DFT results

Within r2SCAN+D3(BJ)-ATM+SOC, Ti3TaGa2C2 in P3m1 is found to have an electronic DOS in a window of about ±0.2 eV centered on the Fermi energy of 0.347 states/eV per atom.
Within r²SCAN, Zn4SSeTe2 in Cm (uniaxial [010] strain of -3%) is found to have an atomic volume of 24.4 Å3/atom.
Within r²SCAN, Ga5P3Sb2 in R3m (+3% equibiaxial strain in (11-20), other strain components zero) is found to have an average nearest-neighbor distance of 2.475 Å, a minimum first-shell distance around P of 2.401 Å and a longest P–X distance (X = first-shell neighbor) of 2.520 Å.
TaTi3 in I4/mmm (at the lattice parameters of TaAl3) was studied in TM, where its electronic DOS in a window of about ±0.2 eV centered on the Fermi energy equals 1.408 states/eV per atom and its average Fermi velocity equals 2.745 10⁵ m/s.
Within Stillinger-Weber (force field), Cd4S2SeTe in I-4 is found to have a C44 of 36.29 GPa, a ν (Hill average) of 0.255, a longitudinal acoustic velocity (polycrystalline average) of 4.221 km s⁻¹, an aggregate shear-wave velocity V_S of 2.422 km s⁻¹ and a θ_D from elastic constants of 264.9 K.
Within PBEsol, Sn2Ge3SSe4 in R3m is found to have an atomic volume of 23.1 Å3/atom.
TaTi3Si2Ge2 in Pm was studied in SevenNet-0 (machine-learned potential) (remark: without LO-TO splitting), where its top zone-centre optical mode equals 338 cm^-1.
Within rigid-ion Morse (force field), layered perovskite Sr2TiO4 (biaxial ε_∥ = +1.5%, (110) plane) is found to have a lowest zone-center optical phonon frequency (negative if imaginary) of 99.27 cm^-1.
LaSc2Al3 in P4/mmm was studied in HSE06, where its electronic DOS in a window of about ±0.2 eV centered on the Fermi energy equals 0.403 states/eV per atom, its shear modulus (VRH average) equals 43.93 GPa, its aggregate Young's modulus Y (VRH) equals 108.6 GPa, its C11 equals 89.56 GPa, its C12 equals 57.01 GPa and its C13 equals 55.87 GPa.
B1 CdO (uniaxial [001] strain of -0.8%) was studied in r2SCAN-L, where its atomic volume equals 13.3 Å3/atom. In experiments on unstrained CdO (Fm-3m), the volume is 12.95 Å³/atom (diffraction).
RaMgPH in P3m1 (at the lattice parameters of RaMgAsH) was studied in HSE06 (remark: without LO-TO splitting), where its top zone-centre optical mode equals 1005 cm^-1.
CaAgAs in I4/mmm (at the lattice parameters of CaLiAs) was studied in r²SCAN, where its electronic DOS in a window of about ±0.2 eV centered on the Fermi energy equals 0.399 states/eV per atom.